- cubic Mg$_3$HgS$_4$ (P$\bar{4}$3m): DFT (LDA) ν$_{VRH}$ 0.369, polycrystalline longitudinal sound velocity 4.828 km s⁻¹, polycrystalline transverse sound velocity 2.197 km s⁻¹, Debye temperature (elastic) 261.2 K
- cubic Sc$_6$Al$_2$NO (Fm$\bar{3}$m): DFT-PBEsol ν$_{VRH}$ 0.198, polycrystalline longitudinal sound velocity 7.986 km s⁻¹, polycrystalline transverse sound velocity 4.903 km s⁻¹, Debye temperature (elastic) 632.8 K
- CaPdCu4 (F-43m): HISS ν$_{VRH}$ 0.316, polycrystalline longitudinal sound velocity 4.430 km s⁻¹, polycrystalline transverse sound velocity 2.299 km s⁻¹, Debye temperature (elastic) 310.6 K
- cubic Cs$_2$AgRhF$_6$ (Fm$\bar{3}$m): DFT-PBEsol ν$_{VRH}$ 0.358, polycrystalline longitudinal sound velocity 3.570 km s⁻¹, polycrystalline transverse sound velocity 1.679 km s⁻¹, Debye temperature (elastic) 219.2 K
- cubic ZrRuNiZn (F$\bar{4}$3m): DFT-HSE06 ν$_{VRH}$ 0.319, polycrystalline longitudinal sound velocity 5.498 km s⁻¹, polycrystalline transverse sound velocity 2.836 km s⁻¹, Debye temperature (elastic) 386.5 K
- half-Heusler NbIrGe: optB88-vdW ν$_{VRH}$ 0.328, polycrystalline longitudinal sound velocity 5.121 km s⁻¹, polycrystalline transverse sound velocity 2.593 km s⁻¹, Debye temperature (elastic) 327.9 K
- cubic KCaCoH$_6$ (F$\bar{4}$3m): DFT (LDA) ν$_{VRH}$ 0.282, polycrystalline longitudinal sound velocity 5.415 km s⁻¹, polycrystalline transverse sound velocity 2.984 km s⁻¹, Debye temperature (elastic) 457.1 K
- rock salt cesium bromide: DFT (LDA) ν$_{VRH}$ 0.327, polycrystalline longitudinal sound velocity 2.488 km s⁻¹, polycrystalline transverse sound velocity 1.261 km s⁻¹, Debye temperature (elastic) 119.6 K; vs experimental value: CsBr (CsCl type, Pm-3m): longitudinal speed of sound 2.478 km/s (single crystal, 298 K, Hill average of single-crystal constants, ultrasonic pulse), transverse speed of sound 1.408 km/s (single crystal, 298 K, Hill average of single-crystal constants, ultrasonic pulse), Debye temperature 136.7 K (single crystal, 298 K, from elastic constants, Hill average of single-crystal constants, ultrasonic pulse); CsBr (Pm-3m): Poisson's ratio 0.27 (isotropic value compiled from measured elastic data)
- Sc2Rh6B (Fm-3m): DFT-PBEsol ν$_{VRH}$ 0.297, polycrystalline longitudinal sound velocity 6.110 km s⁻¹, polycrystalline transverse sound velocity 3.282 km s⁻¹, Debye temperature (elastic) 455.0 K
- RuZn6 (Fm-3m): DFT-PBEsol ν$_{VRH}$ 0.301, polycrystalline longitudinal sound velocity 4.984 km s⁻¹, polycrystalline transverse sound velocity 2.661 km s⁻¹, Debye temperature (elastic) 361.4 K
- orthorhombic WRuIrRh (Pmmm): DFT-PBEsol ν$_{VRH}$ 0.242, polycrystalline longitudinal sound velocity 6.116 km s⁻¹, polycrystalline transverse sound velocity 3.569 km s⁻¹, Debye temperature (elastic) 488.9 K
- trigonal TiV$_5$ (P$\bar{3}$m1): DFT-PBEsol ν$_{VRH}$ 0.438, polycrystalline longitudinal sound velocity 5.780 km s⁻¹, polycrystalline transverse sound velocity 1.917 km s⁻¹, Debye temperature (elastic) 272.9 K